Simulation summary

LDA predicts that TiNbVW [F-43m] (at 4.5 GPa) has a V/N of 14.7 Å3/atom.
WC gives La2AgAu [R-3m, No. 166] a V/N of 29.4 Å3/atom.
PBEsol+D3(BJ) predicts that CTe2 [Pa-3] has a V/N of 28.6 Å3/atom.
HSE06 gives TiGaB [P-6m2, No. 187] a V/N of 12.1 Å3/atom.
PBEsol gives SnHfSi2O8 [C2/m, No. 12] a V/N of 10.0 Å3/atom.
PBEsol gives AsP3 [R3, No. 146] a V/N of 19.4 Å3/atom.
HSE06 predicts that Sc3As2S [P-3m1, No. 164] has a V/N of 19.5 Å3/atom.
LDA gives YHBr2 [P63/mmc] (+2.4% biaxial strain in the (0001) plane) a V/N of 21.4 Å3/atom.
HSE06 gives Ag3PdNi [P2/m, No. 10] (pressurized to 4 GPa) (remark: doubtful) a V/N of 15.6 Å3/atom.
PBEsol gives SrLaAu2Sn2 [C2/m, No. 12] a V/N of 26.1 Å3/atom.
MACE-MPA-0 (machine-learned potential) gives titanium(II) oxide [P-6m2, No. 187] a V/N of 9.6 Å3/atom. Experimentally, TiO (Fm-3m) has a volume of 9.11 Å³/atom (diffraction).
BEEF-vdW gives Ta5NbC4 [P4/m] (at 6 GPa) a V/N of 11.9 Å3/atom.